First-principles data

At the DFT-PBEsol level, the indium gallium zinc oxide InGaZnO4 (space group R3m, No. 160) (remark: without LO-TO splitting) shows an ω_max(Γ) of 625 1/cm.

According to PBEsol+D3(BJ), CdPTe3 (space group C2/m, No. 12) (biaxial ε∥ = +3.6%, (001) plane) has a calculated band gap of 0.19 eV.

According to GFN1-xTB (tight binding), Al2PAs (space group R3m, No. 160) (+1.5% uniaxial deformation along [11-20]) has a V/N of 21.6 Å³ per atom.

At the PET-MAD-S 1.6 (machine-learned potential) level, TaNbCN (space group P3m1, No. 156) shows a V/N of 10.9 Å³ per atom.

According to PET-OMAD-S (machine-learned potential), the lead zirconium niobium oxide Pb2ZrNbO6 (space group P4/mmm, No. 123) (+2.4% uniaxial deformation along [100]) has a total energy per atom referenced to zero strain of 3.231 meV per atom and a uniaxial stress σ (positive in tension) of 3.181 GPa.

According to Tersoff (force field), GeSi5 (space group Pmma, No. 51) has a V/N of 20.4 Å³ per atom.

Experiment gives Sn (Fd-3m) a volume of 34.19 Å³/atom (diffraction). At the AM05 level, α-Sn shows a V/N of 35.2 Å³ per atom.

According to MACE-MPA-0 (machine-learned potential), LiInTe2 (space group Imma) has a formation enthalpy of -0.52 eV atom⁻¹.

According to HSE06@PBE, the barium calcium zirconium oxide BaCaZr2O6 (space group Pmm2, No. 25) has a calculated band gap of 5.17 eV.

According to DFT-r2SCAN, kutnahorite (CaMnC2O6) (using the CaMgC2O6 cell parameters) (remark: doubtful) has a direction-averaged hole mass mh (harmonic mean) of 3.432 m₀.

According to DFT-r2SCAN, CuPt-ordered Ga2AsSb (space group R3m) has a cell parameter a of 4.178 Å, a c of 20.48 Å, a D_calc of 5.408 g/cm³, an average nearest-neighbor distance of 2.508 Å, a minimum distance from Ga to its nearest neighbors of 2.454 Å and a d_max from Ga to its first coordination shell of 2.655 Å.

At the PET-OMat-S (machine-learned potential) level, PtAl (space group R-3m) shows a V/N of 15.2 Å³ per atom.

At the DFT-PBE level, the copper indium aluminum oxide Cu3In2AlO6 (space group P-3m1, No. 164) (remark: doubtful) shows a direction-averaged hole mass mh (harmonic mean) of 1.208 m₀.

According to DFT-PBE, intermetallic Sr2Pt5Cd5 (space group P-6m2, No. 187) has an electronic density of states near the Fermi level (within about 0.4 eV) of 0.408 states/eV per atom.

According to PBE+U, intermetallic EuPt4In2Al2 (space group P6_3/mmc, No. 194) has a magnetic moment per atom of 0.79 μ_B/atom.

According to DFT-r2SCAN, SrCaAsI (space group Pmm2, No. 25) (biaxial ε∥ = -0.5%, (001) plane) has a direction-averaged hole mass mh (harmonic mean) of 0.917 m₀.